Calculated properties

| Compound | Symmetry | Case | experiment | Theory | Remark | Result |
|---|---|---|---|---|---|---|
| GaIn5P6 | P-4m2 | - | - | r2SCAN | - | density 4.637 g cm⁻³; average nearest-neighbour interatomic distance 2.514 Å; lattice parameter a 4.117 Å; c 17.53 Å; average of the 4 shortest interatomic distances from the P site 2.525 Å |
| Sn2Au | Fm-3m | keeping the IrSn2 lattice | - | PBEsol | - | D(E) averaged from about 0.2 eV below to about 0.2 eV above E_F 0.473 states/eV per atom; ⟨v_F⟩ 9.811 10⁵ m/s |
| AgNiO4 | Amm2 | - | - | PBE | - | D(E) averaged from about 0.2 eV below to about 0.2 eV above E_F 0.563 states/eV per atom |
| ordered Hf0.5Ti0.5S2 | P2/m | +0.75% shear, axes [010] and [001] | - | rev-vdW-DF2 | - | theoretical E_g 0.15 eV |
| ordered Cd0.5Hg0.5Te | P-4m2 | - | - | HSE06 | - | theoretical min. direct gap 0.577 eV |
| PdAu | P63/mmc | - | - | MACE-MPA-0 (machine-learned potential) | - | heat of formation 0.29 eV atom⁻¹ |
| Ni2Hf | Fd-3m | keeping the HfZn2 lattice | - | PBEsol | without LO-TO splitting | ω_max(Γ) 241 cm^-1 |
| InScYN3 | Imm2 | +3.6% shear, axes [001] and [100] | - | r2SCAN+rVV10 | - | E_strained − E_unstrained 4.087 meV per atom; σ_shear 2.803 GPa |
| WTeO6 | P4mm | - | - | PBE | doubtful | cell volume per atom 14.0 Å3/atom |
| Ni6CoMn | Pmm2 | - | - | MACE-MPA-0 (machine-learned potential) | - | heat of formation -0.04 eV atom⁻¹ |
| Mg2EuSb2 | P-3m1 | keeping the CaMg2Sb2 lattice | - | PBE | - | largest local magnetic moment (spin contribution) 6.614 μB |
| CaCu5-type Cu5Sr | - | - | volume = 16.21 Å³/atom (diffraction) | PBEsol | - | cell volume per atom 15.4 Å3/atom |
| Hf3Ge3N8 | C2 | - | - | PBE | - | theoretical min. direct gap 1.727 eV |
| HfGeSi2O8 | C2 | - | - | HSE06@PBE | - | theoretical min. direct gap 6.402 eV |
| gallium nitride | - | (0001) plane strained biaxially by +2% | - | Tersoff (force field) | - | E_strained − E_unstrained 11.67 meV per atom; average in-plane stress (tensile positive) 8.015 GPa |
| SnPb7S4Se4 | Cmmm | (100) plane strained biaxially by -1.5% | - | r2SCAN | - | E_strained − E_unstrained 4.398 meV per atom; average in-plane stress (tensile positive) -1.709 GPa |